We ran RPBE on Mg2TiSiO6 in R3 (-2% uniaxial strain along [1-100]) and found that its electron effective mass is 2.09 m_0.

We ran PBEsol on Ir6TaGeSi in #174 and found that its density ρ is 18.61 g/cm^3, its nearest-neighbor distance averaged over all atoms is 2.571 Å, its unit-cell edge length a is 7.290 Å, its lattice parameter c is 2.782 Å and its average Ir-site bond length (first coordination sphere) is 2.728 Å.

When NiPt in #3 (+1.6% axial strain along [001] at fixed cross-section) is calculated with PBE, the density of states within about 0.2 eV of the Fermi energy is 1.583 states/eV per atom, the spin polarization near the Fermi level is -59.41 %, the maximum local spin moment is 0.821 Bohr magnetons, the elastic strain energy is 3.466 meV atom⁻¹ and the uniaxial stress (tension positive) is 5.131 GPa. In experiments on unstrained Ni0.5Pt0.5 (alloy, Fm-3m), the ordered moment is 0.28 μB (for Ni, magnetic diffuse neutron scattering).

When ordered Sn0.25Si0.25Ge0.5 in #156 ((0001)-plane biaxial strain: +2%) is calculated with LDA, the electronic DOS g(E_F) is 0.070 states/eV per atom, the elastic strain energy is 8.806 meV atom⁻¹ and the average in-plane stress (tensile positive) is 2.876 GPa.

We ran PBE on MnGeS2 in #12 ((001)-plane biaxial strain: -1.5%) and found that its magnetic moment is 0.00 μB/atom.

We ran PBE+D3(BJ) on ordered W0.5Mo0.5Se1.75Te0.25 in #156 and found that its hole effective mass (harmonic mean over directions) is 1.308 m_0.

We ran rev-vdW-DF2 on ZrMo3Fe3Ge6 in #35 (remark: not the ground state) and found that its density of states within about 0.4 eV of the Fermi energy is 0.669 states/eV per atom, its spin polarization near the Fermi level is -22.41 % and its maximum local spin moment is 2.158 Bohr magnetons.

We ran PBEsol on a nanosheet of SnSSe (remark: doubtful) and found that its electron effective mass is 0.33 m_0.

When ordered Si2.5Ge0.5C2 in #82 ((001)-plane biaxial strain: +1%) is calculated with HSE06@PBE, the calculated band gap E_g is 1.58 eV.

When Sc2Ge2S5 in #164 is calculated with PBE0, the calculated band gap E_g is 2.06 eV.

When GeSb2Se4 in R3m is calculated with rev-vdW-DF2 (remark: doubtful: the gap is so narrow that the bands may be inverted), the hole effective mass (harmonic mean over directions) is 0.183 m_0.

When ordered LaAl1.5In0.5 in #25 (+2% biaxial strain parallel to (001), zero out-of-plane strain) is calculated with r2SCAN, the density of states within about 0.2 eV of the Fermi energy is 0.497 states/eV per atom.

We ran r2SCAN+rVV10 on ReLi2Cl6 in R-3 (remark: not the ground state) and found that its volume per atom is 21.1 Å^3/atom.

When ordered Si0.25Ge0.75 in #115 is calculated with LDA, the Voigt–Reuss–Hill shear modulus is 58.93 GPa, the Young's modulus (Voigt–Reuss–Hill average) is 141.7 GPa, the elastic stiffness coefficient c11 is 166.0 GPa, the elastic stiffness coefficient c12 is 22.85 GPa, the elastic stiffness coefficient c13 is 49.87 GPa and the elastic stiffness coefficient c33 is 137.8 GPa.

We ran MACE-MPA-0 (machine-learned potential) on Ti4CN3 in Pmmm and found that its softest optical mode frequency at q = 0 (negative if unstable) is 137.7 cm^-1.

When a nanosheet of ZrNBr (zirconium nitride bromide) is calculated with r2SCAN+rVV10, the EA is 4.39 eV.

We ran rev-vdW-DF2 on Sc2Ge2Te5 in P-3m1 and found that its hole effective mass (harmonic mean over directions) is 0.762 m_0.

When rock-salt strontium telluride ((111)-plane biaxial strain: -2.4%) is calculated with PBEsol, the calculated band gap E_g is 1.41 eV. When unstrained SrTe (Fm-3m) is measured, the smallest direct gap is 3.6 eV (optical spectroscopy).

We ran PET-MAD-S 1.6 (machine-learned potential) on TiSi (titanium monosilicide) in #65 (-1.6% uniaxial deformation along [001]) and found that its elastic strain energy is 2.367 meV atom⁻¹ and its uniaxial stress (tension positive) is -3.331 GPa.

When K2Na2H4SeS3 in #8 (+4.5% shear deformation between [100] and [010]) is calculated with r2SCAN (remark: doubtful), the hole effective mass (harmonic mean over directions) is 0.960 m_0.

We ran PBE on ordered Ta0.5Nb0.5As0.5P0.5 in #44 (external pressure of 2.5 GPa) and found that its largest P–ligand distance in the first coordination shell is 2.560 Å and its volumetric change is -1.345 %.

We ran LDA on ordered Y3Al0.5Ga0.5N4 in #12 and found that its hole effective mass (harmonic mean over directions) is 0.449 m_0.

We ran r2SCAN+rVV10 on CuZnO2 in #99 and found that its density of states within about 0.2 eV of the Fermi energy is 0.206 states/eV per atom and its average band velocity magnitude at E_F is 5.725 10⁵ m/s.

We ran PBEsol on Ba4HfO6 in #167 ((0001)-plane biaxial strain: +0.5%) and found that its calculated minimum direct band gap is 3.015 eV.

When ordered Ta0.5Nb0.5WS2Se2 in #187 ((0001)-plane biaxial strain: -1.6%) is calculated with PBE+D3(BJ), the unit-cell edge length a is 3.238 Å, the lattice parameter c is 24.73 Å, the density ρ is 8.030 g/cm^3, the nearest-neighbor distance averaged over all atoms is 2.490 Å, the smallest first-neighbour distance of selenium is 2.526 Å and the largest Se–ligand distance in the first coordination shell is 2.527 Å.

We ran HSE06@PBE on a sheet of Mo2S3Se (+2% biaxial strain in its plane) (remark: doubtful) and found that its EA is 4.12 eV.

When TiGe in #216 is calculated with PET-MAD-S 1.6 (machine-learned potential) (remark: without LO-TO splitting), the highest Γ-point phonon frequency is 254 cm^-1.

When SiO2 (silica) in #5 is calculated with PBEsol, the unit-cell edge length a is 7.631 Å, the cell length b is 12.01 Å, the lattice parameter c is 4.938 Å, the density ρ is 1.927 g/cm^3, the nearest-neighbor distance averaged over all atoms is 1.622 Å and the ∠(a, c) of the conventional cell is 113.8 deg. Experiment gives SiO2 (amorphous, fused quartz) a density of 2200 kg/m³ (298 K).

When PbMgSSe in #187 is calculated with LDA, the calculated band gap E_g is 0.85 eV.

We ran vdW-DF-cx on La2FeAlO6 in #148 ((0001)-plane biaxial strain: +3%) and found that its magnetic moment is 0.49 μB/atom.

When elpasolite cesium silver indium chloride is calculated with mBJ, the calculated band gap E_g is 2.27 eV.

We ran r2SCAN+D3(BJ) on Se (selenium) in #152 (+2% biaxial strain parallel to (0001), zero out-of-plane strain) (remark: doubtful: it relaxed to a cell whose proportions differ from the given one's by over 8%) and found that its elastic strain energy is 1.027 meV atom⁻¹ and its average in-plane stress (tensile positive) is 0.507 GPa.